Simulation summary

A15 Nb3Sn [Pm-3n, no. 223]; revPBE; bulk modulus B0: 158 GPa [measured: bulk modulus 160 GPa (300 K)]
BaMn2Sb2 [I4/mmm, no. 139]; PBE+U; unit-cell edge length a: 4.513 Å; c-axis lattice parameter: 14.670 Å [measured: a = 4.397, c = 14.33 Å (tetragonal ThCr2Si2-type, single crystal, 300 K, single-crystal XRD)]
monoclinic Cu2GeS3 [Cc]; BLYP; theoretical smallest valence-to-conduction band separation at the same k-point: 0.11 eV [measured: band gap 1.59 eV (exciton photoluminescence)]
Ru3Sn7 [Im-3m]; LDA; heat of formation: -0.2 eV per atom
skutterudite IrAs3; r2SCANh; elastic stiffness c33: 299 GPa; elastic stiffness c44: 97.4 GPa; elastic stiffness c66: 97.4 GPa
Ni2B [I4/mcm, no. 140]; LDA; unit-cell edge length a: 4.871 Å; c-axis lattice parameter: 4.174 Å [measured: a = 4.99, c = 4.245 Å (CuAl2 type (C16), X-ray diffraction)]
Na2SrGeS4 [R3c, no. 161]; PBE; unit-cell edge length a: 23.902 Å; c-axis lattice parameter: 7.011 Å [measured: a = 23.543, c = 6.946 Å (296 K, diffraction)]
Mg3(BO3)2 [Pnnm, no. 58]; RPBE; static dielectric constant κ: 8 [measured: static permittivity 7.2 (ceramic, at 16 GHz)]
AlB2-type TaB2 [P6/mmm, no. 191]; rev-vdW-DF2; unit-cell edge length a: 3.092 Å; c-axis lattice parameter: 3.319 Å [measured: a = 3.088 Å (AlB2 type, X-ray diffraction)]
Cd2SnO4 [Pbam], on the r2SCAN structure; G0W0@r2SCAN, plus r2SCAN's shift by spin-orbit coupling; theoretical smallest valence-to-conduction band separation at the same k-point: 2.20 eV
LiGaO2 [Pna21, no. 33]; r2SCAN+D4; heat of formation: -2.2 eV per atom
YAl2 [Fd-3m]; r2SCAN0; heat of formation: -0.6 eV per atom [measured: formation enthalpy -160 kJ/mol, or -0.554 eV per atom (give or take 0.026, at 298 K, by high-temperature Calvet calorimetry)]